First-principles data

formula; space group; case; theory; remark; volume [Å³ per atom]; observed
In3AlAs3Bi; R3m; -; PET-MAD-S 1.6 (machine-learned potential); -; 29.1; -
SrCu3SO3; Pm; -; r2SCAN+D3(BJ)-ATM; -; 15.4; -
CsRbH4N2; Pm; +3% biaxial strain in the (001) plane; DFT (r2SCAN); -; 17.3; -
W2AlC; Cm; -; SevenNet-0 (machine-learned potential); -; 13.4; -
ZnWO4; P2/c; -; r2SCAN+SOC; -; 10.9; volume = 11.07 Å³/atom (293 K, diffraction)
Ca4Ga2Al; R-3m; -; r2SCAN+SOC; -; 27.8; -
Sr2MnSO6; Fm-3m; -; PET-OMat-S (machine-learned potential); not the ground state; 11.5; -
Sr2CaSbBr3; P4/mmm; -; DFT (r2SCAN); -; 36.3; -
ScBrI2; C2/m; at 1.5 GPa; HSE06+D3; -; 33.2; -
Y3CdAl3Ge2; P-62m; -; optB88-vdW; -; 21.2; -
Y2SH4; R-3m; -; MACE-MPA-0 (machine-learned potential); -; 11.9; -
V2W; I4/mmm; -; DFT (LDA); -; 13.4; -
hexagonal BN; -; +2.4% uniaxial strain along [1-100]; DFT (LDA); -; 8.6; unstrained BN (P63/mmc): volume = 9.04 Å³/atom (diffraction)
Ta2Nb2AsP3; Cm; -; DFT (r2SCAN); -; 16.2; -
rock-salt NbC; Fm-3m; +2.25% uniaxial strain along [111]; PET-MAD-S 1.6 (machine-learned potential); -; 11.5; unstrained NbC (Fm-3m): volume = 11.16 Å³/atom (diffraction)
MgZn3Zr4Rh4; I4mm; -0.8% uniaxial strain along [001]; HSE12s; -; 16.6; -